First-principles data

[PBEsol+SOC] tetragonal As1 Cu1 Mn1 [P4/nmm], -1% (001) biaxial strain (remark: not the ground state): electronic DOS in a window of about ±0.2 eV centered on the Fermi energy = 0.629 states/eV per atom, largest on-site spin moment = 2.682 Bohr magnetons, maximum on-site orbital magnetic moment (absolute value) = 0.014 Bohr magnetons [measured: As1 Cu1 Mn1 (tetragonal Cu2Sb type, P4/nmm): ordered moment 3.6 μB (film, for Mn, 300 K, neutron diffraction)]
[HSE] cubic Mn1 Ni4 Sc1 [F4̄3m]: electronic DOS in a window of about ±0.2 eV centered on the Fermi energy = 0.382 states/eV per atom, spin polarization around the Fermi energy = -44.49 %, largest on-site spin moment = 4.351 Bohr magnetons
[LDA] tetragonal Pt1 Sc1 Y1 [P4/nmm]: electronic DOS in a window of about ±0.2 eV centered on the Fermi energy = 1.505 states/eV per atom
[LDA] HfSn2 [Cmcm]: electronic DOS in a window of about ±0.2 eV centered on the Fermi energy = 0.361 states/eV per atom
[r²SCAN] tetragonal Al1 Cd1 Pt2 [P4/mmm]: electronic DOS in a window of about ±0.2 eV centered on the Fermi energy = 0.304 states/eV per atom, Drude ħω_p (rms average over x, y and z) = 6.652 eV, in-plane Drude plasma frequency = 6.106 eV, free-carrier plasma energy in the c direction = 7.628 eV, ⟨ρλ⟩ (orientational average) = 13.09 10⁻¹⁶ Ω m², in-plane ρ0 × λ (⊥ c) = 15.14 10⁻¹⁶ Ω m²
[LDA] In3GaAlSb5 [R3m]: electronic DOS in a window of about ±0.2 eV centered on the Fermi energy = 0.039 states/eV per atom
[r²SCAN] AgTlSe2 [R-3m], -1.2% biaxial strain in the (11-20) plane: electronic DOS in a window of about ±0.2 eV centered on the Fermi energy = 0.584 states/eV per atom, average vF = 4.920 10⁵ m/s, E_strained − E_unstrained = 1.816 meV per atom, avg. in-plane stress (+ = tension) = -1.072 GPa
[LDA] rutile-type ruthenium dioxide, (110) in-plane biaxial strain of +3%, no out-of-plane cell relaxation: electronic DOS in a window of about ±0.2 eV centered on the Fermi energy = 0.632 states/eV per atom, E_strained − E_unstrained = 42.09 meV per atom, avg. in-plane stress (+ = tension) = 21.19 GPa